{"compound": "hcp Hf", "space_group": "P63/mmc", "system": "(11-20) surface, 9.6 Å film", "method": "DFT (r2SCAN)", "workfunction [eV]": 3.19, "measured": "Hf (hcp, P63/mmc): work function 3.6 eV (polycrystal)"}
{"compound": "ordered Hf0.2Zr0.8N(001) surface", "space_group": "I4/m", "system": "6.8 Å thick", "method": "vdW-DF-C09", "workfunction [eV]": 2.17}
{"compound": "3R graphite (carbon)", "system": "2D sheet, N = 4 layers", "method": "DFT (LDA)", "remark": "doubtful", "workfunction [eV]": 4.45, "measured": "C (graphene, P63/mmc): work function 4.34 eV (monolayer, film)"}
{"compound": "CrAs", "system": "(010) film, about 7 Å thick, with P for the outermost As", "method": "DFT (r2SCAN)", "workfunction [eV]": 4.79}
{"compound": "VNbS4(010) surface", "space_group": "Cmmm", "system": "4.1 Å thick", "method": "DFT-PBE", "workfunction [eV]": 5.35}
{"compound": "MgAu2PbSn2(11-20) surface", "space_group": "R3m", "system": "4.6 Å thick", "method": "DFT-PBEsol", "workfunction [eV]": 4.04}
{"compound": "TiTaC2", "space_group": "R-3m", "system": "(11-20) surface, 9.3 Å film", "method": "DFT-PBEsol", "workfunction [eV]": 4.07}
{"compound": "HfNb2CN2", "space_group": "Immm", "system": "(001) surface, 18.8 Å film", "method": "DFT-PBE", "workfunction [eV]": 3.26}
{"compound": "AlB2-type scandium diboride(11-20) surface", "system": "7.8 Å thick", "method": "DFT-PBEsol", "workfunction [eV]": 3.73, "measured": "work function 5 eV (single crystal, (11-20) face, synchrotron X-ray photoemission)"}
{"compound": "bcc Fe", "space_group": "Im-3m", "system": "(111) surface, 7.2 Å film", "method": "DFT-PBEsol", "workfunction [eV]": 4.08, "measured": "work function 4.81 eV ((111) face)"}
{"compound": "IrNiSi2", "space_group": "Pmm2", "system": "(110) surface, 8.9 Å film", "method": "RPBE", "workfunction [eV]": 4.70}
{"compound": "delafossite PtCoO2(11-20) surface", "system": "8.4 Å thick", "method": "DFT-PBEsol", "workfunction [eV]": 4.73}